First-principles data

Compound, Space group, observed, Theory, Bulk modulus K [GPa]
β-NbO(PO4), #62, -, DFT (r2SCAN), 150
Cs2ReF6, P-3m1, -, DFT (r2SCAN), 26
cubic LiNbFeGa, #216, -, DFT (PBEsol), 148
rhombohedral MnTe6O13, #148, -, r²SCAN+U, 42
BaTiIrO6, P312, -, DFT (r2SCAN), 98
cubic ScNiCuGa, #216, -, revTPSS, 137
tetragonal MgTe, #129, -, r²SCAN+rVV10, 18
monazite-type CaSeO4, -, -, DFT (r2SCAN), 70
monoclinic YAlB2O6, #15, -, DFT (r2SCAN), 225
FeOF, P63/mmc, -, r²SCAN+U, 150
MoRu7, P-6m2, -, DFT (r2SCAN), 329
trigonal ScCuZnP2, #156, -, DFT (r2SCAN), 106
MgSiO3, P63/mmc, "MgSiO3 (bridgmanite, Pnma): bulk modulus 246.4 GPa (adiabatic)", DFT (r2SCAN), 195
rhombohedral Sc2(SeO3)3, #160, -, r²SCAN+rVV10, 45
tetragonal Mn6CrO7, #131, -, r²SCAN+U, 121
trigonal CuZrS2, #156, -, DFT (r2SCAN), 103
hexagonal Ti3Mn3GeSi2, #189, -, DFT (r2SCAN), 120
tetragonal Rh40Be19Si21, #87, -, DFT (r2SCAN), 255
CsMo2Br7, I41/amd, -, r²SCAN+U+rVV10, 21
Y3VC2N2, P63/mmc, -, DFT (r2SCAN), 176
tetragonal Ti2ReIr, #123, -, DFT (r2SCAN), 246
tetragonal MgCdO2, #141, -, DFT (r2SCAN), 155
tetragonal BaMgGeTe4, #82, -, r²SCAN+rVV10, 23
PbMgO3, R3c, -, DFT (r2SCAN), 135
Bi12NiO20, C2, -, r²SCAN+U, 51
tetragonal FeCo4Al3, #123, -, DFT (r2SCAN), 192
BiVO4, Cc, BiVO4 (C2/c): bulk modulus 150 GPa, DFT (r2SCAN), 58
rhombohedral InGeSe, #166, -, r²SCAN+rVV10, 35
CaCdAlAsS2, R3m, -, r²SCAN+rVV10, 64
tetragonal CoRhZn2, #139, -, DFT (r2SCAN), 164
tetragonal Fe2AlB2, #141, "Fe2AlB2 (Cmmm): bulk modulus 162.4 GPa (298 K, mechanical resonance)", DFT (r2SCAN), 233
orthorhombic CrGe2, #62, -, DFT (r2SCAN), 78